Computed values

* Ni2GeSi [P2_1/c]: GGA-PBE enthalpy of formation -0.4 eV atom⁻¹
* Mo2SSeTe2 [P3m1], (0001) biaxial strain, ε = +1.5%: SevenNet-0+D3(BJ) (machine-learned potential) atomic volume 22 Å3/atom
* CaInNH2 [P-6m2]: rev-vdW-DF2 atomic volume 20 Å3/atom
* Y2Sc2InN5 [P1], P1 ordered phase, 63% dissimilar pairs: LDA (remark: doubtful: it includes the strain energy of another functional's geometry) enthalpy of formation -1.7 eV atom⁻¹
* YScGaN3 [P3m1]: WC electron effective mass 0.35 mₑ
* Ag2NiSn [Pm]: GGA-PBEsol mean density of states in a window of roughly ±0.2 eV centred on EF 0.438 states/eV per atom
* C11b tungsten disilicide, [001] axis strained uniaxially by -2%: PET-OMat-S (machine-learned potential) atomic volume 14 Å3/atom; vs lab value: unstrained WSi2 (I4/mmm): volume 13.48 Å³/atom (diffraction)
* MoSn2 [I4/mmm]: MACE-MPA-0 (machine-learned potential) Hill shear modulus 42.20 GPa, Young's modulus E in the Hill approximation 111.0 GPa, second-order elastic constant C11 131.0 GPa, second-order elastic constant C12 98.19 GPa, second-order elastic constant C13 75.63 GPa, second-order elastic constant C33 143.7 GPa
* Bi2FeAlO6 [R3], +2.25% uniaxial deformation along [0001], cell otherwise fixed: MACE-MPA-0 (machine-learned potential) (remark: not the ground state) ΔE vs. the undeformed cell 3.075 meV/atom, uniaxial stress (tension positive) 3.434 GPa
* PbTe [P63/mmc]: PBEsol0 calculated min. direct gap 1.940 eV; vs lab value: PbTe (rocksalt, Fm-3m): smallest direct gap 0.32 eV (300 K, direct)
* rubidium fluoride [F-43m]: SevenNet-0 (machine-learned potential) energy relative to the Pm-3m phase -10.35 meV/atom
* In2Ga3P2As3 [Imm2], [001] axis strained uniaxially by -1.5%: GGA-PBEsol electron effective mass 0.03 mₑ
* La2WO6 [P2_12_12_1], [010] axis strained uniaxially by +2%: PBE0@PBE calculated band gap 5.9 eV
* ZrGeSi2O8 [P3], at 4 gigapascals: MACE-MPA-0 (machine-learned potential) atomic volume 17 Å3/atom
* MnFe4Co2 [Fmm2]: MEAM (force field) lowest optical phonon frequency at Γ (imaginary shown as negative) 37.27 1/cm
* Pd2Co3 [R-3m]: GGA-PBEsol mean density of states in a window of roughly ±0.2 eV centred on EF 0.989 states/eV per atom, spin polarization near the Fermi level -68.04 %, largest atomic spin magnetic moment 1.887 Bohr magnetons
* WHfSSe3 [P3m1]: r²SCAN mean density of states in a window of roughly ±0.2 eV centred on EF 0.209 states/eV per atom
* Zr3Si3N8 [Pm]: MACE-MPA-0+D3(BJ) (machine-learned potential) Hill shear modulus 19.42 GPa, Young's modulus E in the Hill approximation 55.43 GPa, Poisson's ratio νH in the Hill approximation 0.427, longitudinal sound velocity vl (polycrystalline) 6.084 km s⁻¹, polycrystalline shear wave velocity 2.171 km s⁻¹, ΘD (elastic) 308.2 K
* GeSSe, sheet: HSEsol (remark: doubtful: the step to a band edge, which was taken from another method's bands, may not hold here) calculated min. direct gap 1.373 eV
* ZnSiO3 [C2/m]: GGA-PBE electron effective mass 0.31 mₑ
* Zr3HfO8 [P-4m2]: SevenNet-0 (machine-learned potential) atomic volume 12 Å3/atom
* h-boron nitride, at 1 gigapascals: r2SCAN+rVV10 atomic volume 9 Å3/atom; vs lab value: BN (P63/mmc) at ambient pressure: volume 9.04 Å³/atom (diffraction)
* Al2AsSb [P-4m2]: GGA-PBEsol second-order elastic constant C33 91.85 GPa, second-order elastic constant C44 42.20 GPa, Poisson's ratio νH in the Hill approximation 0.272, estimated Vickers hardness (empirical correlation) 5.010 GPa, longitudinal sound velocity vl (polycrystalline) 5.145 km s⁻¹, polycrystalline shear wave velocity 2.880 km s⁻¹
* KBiHf2Se6 [P4/mmm]: MACE-MPA-0 (machine-learned potential) atomic volume 28 Å3/atom
* Ga2PAs [P3m1]: GGA-PBEsol lowest optical phonon frequency at Γ (imaginary shown as negative) 63.71 1/cm
* HfNb2CN2 [P3m1]: LDA+SOC mean density of states in a window of roughly ±0.2 eV centred on EF 0.430 states/eV per atom
* ZrSSe, two-dimensional (2D) nanosheet: r²SCAN cell length a 3.750 angstrom, mean NN distance 2.612 angstrom, thickness excluding van der Waals radii 2.994 angstrom, minimum distance from Zr to its nearest neighbors 2.567 angstrom, maximum distance from Zr to its first-shell neighbors 2.700 angstrom
* SiWS5 [I4mm]: GGA-PBE calculated band gap 0.0 eV
* InGaO3 [R3c], [0001] axis strained uniaxially by +3%: GGA-PBEsol calculated band gap 1.6 eV; vs lab value: unstrained InGaO3 (β-Ga2O3 type, C2/m): band gap 3.3 eV (approximate)
* WMo3S3Te5 [Cm], +1.2% shear strain between [010] and [001]: rVV10 electron effective mass 0.65 mₑ
* VTaC2 [R-3m], (0001) biaxial strain, ε = +1%: PET-MAD-S 1.6 (machine-learned potential) atomic volume 10 Å3/atom
* wurtzite AlN [P63mc], +3% uniaxial strain along [11-20]: B3PW91 calculated band gap 5.8 eV; vs lab value: unstrained AlN (adamantine, P63mc): band gap 6.2 eV (300 K)